## Sr3Li2Mg2P4 (P-3m1)
PET-OMAD-S (machine-learned potential) results
bulk modulus: 48 GPa

## Nb4Rh4Sn3Sb (No. 215)
MACE-MPA-0 (machine-learned potential) results
remark: without LO-TO splitting
highest zone-center phonon frequency: 217 cm-1

## In2Al5As4P3 (No. 160), +1% (0001) biaxial strain, out-of-plane dimension fixed
PET-OMAD-S (machine-learned potential) results
energy relative to the unstrained cell: 2.372 meV/atom
mean in-plane stress, positive in tension: 1.597 GPa

## Zn4SSe2Te (No. 160)
PBEsol results
calculated band gap: 0.34 eV

## BaBi2O4 (C2/m), -1.2% biaxial strain in the (100) plane
r2SCAN+D3(BJ)-ATM results
calculated band gap: 3.17 eV

## ordered Ga0.5Al0.5S (No. 187)
DD-RSH-CAM results
calculated smallest direct gap: 3.753 eV

## rhodium (No. 194), biaxial ε_∥ = -2%, (0001) plane
vdW-DF2 results
calculated band gap: 0.00 eV
expt.: unstrained Rh (Fm-3m): band gap 0 eV (a metal, no gap)

## SrInAgSe3 (Cmcm)
HSE06 results
calculated smallest direct gap: 0.916 eV
hole mass (harmonic mean over directions): 0.627 m_e

## CsLiCu2Br4 (I222)
HSE06 results
calculated band gap: 3.75 eV

## PtIrNi2Si2 (No. 156)
PBEsol results
lowest optical phonon at the zone centre (negative if imaginary): 104.9 cm⁻¹
resistivity from phonons at 300 K (in the basal plane): 11.77 μΩ cm
resistivity from phonons at 300 K (along c): 19.41 μΩ cm
electron-phonon coupling constant λ: 0.224
electrons' mean free path at 300 K: 10.92 nm

## magnesium sulfide (No. 136), biaxial ε_∥ = -1%, (110) plane
PBEsol results
volume: 23.3 Å³/atom
expt.: unstrained MgS (Fm-3m): volume 17.61 Å³/atom (diffraction)

## Pb2ZrNbO6 (No. 160)
HSE06 results
remark: doubtful: a missing or small moment may come from starting with too little spin, or none
density of states within about 0.2 eV of the Fermi level: 0.351 states/eV per atom

## CrAu3 (No. 221)
WC results
density of states within about 0.2 eV of the Fermi level: 0.478 states/eV per atom
mean Fermi velocity: 4.896 10⁵ m/s
spin polarisation near the Fermi level: 2.65 %
largest spin moment on one atom: 3.522 μB

## TiNb2Al9 (Fmmm)
HSE06 results
density of states within about 0.4 eV of the Fermi level: 0.225 states/eV per atom
shear modulus (Hill average): 109.0 GPa
Young's modulus (Hill average): 255.2 GPa
highest zone-centre vibration of the computed cell: 385.9 cm⁻¹
energy of mixing from TiAl3 and NbAl3 in the I4/mmm structure: 3.288 meV/atom
Poisson's ratio (Hill average): 0.171

## Cu3AgIn2 (No. 1)
PET-OMat-S (machine-learned potential) results
remark: doubtful
elastic Debye temperature: 261.4 K

## cubic cadmium sulfide (No. 216), uniaxially strained by +0.5% along [001]
r2SCAN results
volume: 25.5 Å³/atom
expt.: unstrained CdS (F-43m): volume 24.81 Å³/atom (diffraction)